Computed values

r²SCAN+D3(BJ) gives MoSbBi (No. 139) (at 1 GPa) a volume of 24.6 A^3/atom. DFT-LDA predicts that Ge2Pb7C (No. 160) has a volume of 29.8 A^3/atom. rev-vdW-DF2 predicts that Rb2TaSCl5 (No. 107) has a Hill-averaged shear modulus GH of 8.99 GPa, a VRH Young's modulus of 22.93 GPa, an elastic stiffness constant C11 of 34.92 GPa, an elastic stiffness constant C12 of 6.44 GPa and an elastic stiffness constant C13 of 11.93 GPa. HSE gives ordered Ba0.25Sr0.75HAs (No. 44) a volume of 24.8 A^3/atom. PET-MAD-S 1.6 (machine-learned potential) gives NbWMoSi6 (Fmm2) a volume of 13.7 A^3/atom. GGA-PBEsol predicts that RuAl2 (Fddd) (remark: doubtful: the gap is so narrow that the bands may be crossed or inverted) has a calculated band gap of 0.08 eV. Experimentally, RuAl2 (Fddd) has a band gap of 0.3 eV (polycrystal, 95% dense, Arrhenius fit of resistivity above 500 K). AM05 gives ordered CaSi0.5Ge0.5O3 (No. 225) an average electron effective mass of 0.30 m_0. HSE predicts that TaRh2Al (No. 225) has a near-Fermi-level density of states (DOS, window half-width ≈ 0.2 eV) of 0.774 states/eV per atom and a mean carrier speed at the Fermi energy of 3.113 10⁵ m/s.